Simulation summary

According to GGA-PBEsol, HgMgSeTe [R3m, #160] has a formation energy per atom of -0.49 eV/atom.
According to PBEsol+D3(BJ), CsNSe [Amm2, #38] has a formation energy per atom of 0.14 eV/atom.
At the PET-OMat-S (machine-learned potential) level, HfZr [R-3m, #166] shows a formation energy per atom of 0.06 eV/atom.
At the MACE-MPA-0 (machine-learned potential) level, Ti2NbMoS8 [C2/m, #12] shows a formation energy per atom of -0.99 eV/atom.
At the GGA-PBEsol level, TlNaF2 [R-3m, #166] shows a formation energy per atom of -2.12 eV/atom.
At the GGA-PBEsol level, Na2Li2OI2 [I4/mmm, #139] shows a formation energy per atom of -1.45 eV/atom.
At the MACE-MPA-0+D3(BJ) (machine-learned potential) level, Ga3Al2PAs4 [R3m] shows a formation energy per atom of -0.38 eV/atom.
According to PBE+U, FeNbO3F2 [Cmcm] has a formation energy per atom of -2.67 eV/atom.
According to GGA-PBE, AlWCo6 [P4/mmm, #123] (remark: doubtful: it includes the strain energy of another functional's geometry) has a formation energy per atom of -0.08 eV/atom.
At the r²SCAN level, Cs2PbPBr [Cmmm] shows a formation energy per atom of -0.74 eV/atom.
At the r²SCAN level, HfSiO4 [I-4m2, #119] (remark: doubtful: it includes the strain energy of another functional's geometry) shows a formation energy per atom of -3.21 eV/atom. Measurements on HfSiO4 (I41/amd) find a formation enthalpy of -3.542 eV/atom (powder, 298 K, drop solution calorimetry).
According to r²SCAN, In10GaPb [C2, #5] (remark: doubtful: it includes the strain energy of another functional's geometry) has a formation energy per atom of 0.04 eV/atom.
According to GGA-PBE, spinel Ni3S4 has a formation energy per atom of -0.37 eV/atom. In experiments on Ni3S4 (Fd-3m), the formation enthalpy is -301.11 kJ/mol (298 K).
At the GGA-PBEsol level, Au2ZnSnTe4 [I-42m, #121] shows a formation energy per atom of -0.11 eV/atom.
At the AM05 level, Li2BiF5 [I4/m, #87] shows a formation energy per atom of -2.63 eV/atom.
At the GGA-PBEsol level, NbW2Ge3Si3 [I4mm, #107] shows a formation energy per atom of -0.30 eV/atom.
According to PBE+D3, KInCu2O4 [Amm2, #38] has a formation energy per atom of -0.82 eV/atom.
At the r2SCAN+rVV10 level, Ge2Ga2O5 [P-3m1, #164] shows a formation energy per atom of -1.27 eV/atom.
According to PET-MAD-S 1.6 (machine-learned potential), CdMgF4 [Cmmm, #65] has a formation energy per atom of -3.14 eV/atom.
At the r2SCAN+rVV10 level, In3GaSe2S2 [P3m1, #156] (remark: doubtful: it includes the strain energy of another functional's geometry) shows a formation energy per atom of -0.68 eV/atom.
According to GGA-PBEsol, Mg6WSeO12 [R-3, #148] has a formation energy per atom of -2.33 eV/atom.
According to PBE+D3(BJ), Na2SrSnO4 [P-6m2] (remark: doubtful: it includes the strain energy of another functional's geometry) has a formation energy per atom of -1.85 eV/atom.
At the TPSS level, CsRbAgSbCl6 [F-43m, #216] shows a formation energy per atom of -1.29 eV/atom.
At the GGA-PBEsol level, HfTaNb2N4 [P2/m, #10] shows a formation energy per atom of -1.39 eV/atom.